DFT (r2SCAN) predicts that MoZrSi (Pnma, No. 62) has a calculated energy gap of 0.00 eV.

HSE12s predicts that MgPb2I6 (C2/m) (-1.5% uniaxial strain along [010]) has a calculated energy gap of 3.09 eV.

When SrPd2P2 (I4/mmm) is measured, the band gap is 0 eV (a metal, no gap). hybrid DFT (HSE06) predicts that SrPd2P2 (I4/mmm) has a calculated energy gap of 0.00 eV.

hybrid DFT (HSE06) predicts that Ca$_{2}$MgF$_{6}$ (P$\bar{3}$1m, No. 162) (+1.5% uniaxial strain along [0001]) has a calculated energy gap of 9.09 eV.

hybrid DFT (HSE06) gives Ag$_{5}$YBa$_{2}$S$_{6}$ (C2/m, No. 12) (+1% biaxial strain in the (010) plane, other dimensions held) a calculated energy gap of 2.12 eV.

Measurements on unstrained In2O3 (cubic, Ia-3) find a band gap of 2.6 eV (indirect, forbidden). sX-LDA predicts that Rh2O3(II)-type In$_{2}$O$_{3}$ (-1.5% uniaxial strain along [010]) has a calculated energy gap of 2.31 eV.

GW (G₀W₀@PBE) predicts that Hg$_{4}$AsP$_{7}$ (P1, No. 1) has a calculated energy gap of 1.52 eV.

DFT (r2SCAN) predicts that Cu2CoCrO4 (C2/m) (-2.4% biaxial strain in the (001) plane) has a calculated energy gap of 1.32 eV.

DFT-PBEsol predicts that Sn$_{2}$AsI (R$\bar{3}$m, No. 166) (on the lattice of Pb2AsI) has a calculated energy gap of 0.00 eV.

rVV10 gives LiCuHfBr6 (R3) a calculated energy gap of 1.77 eV.

HISS+SOC gives Sr$_{2}$SSe (R$\bar{3}$m, No. 166) a calculated energy gap of 3.37 eV.

HISS predicts that V6Pd2CuAu (Amm2) has a calculated energy gap of 0.00 eV.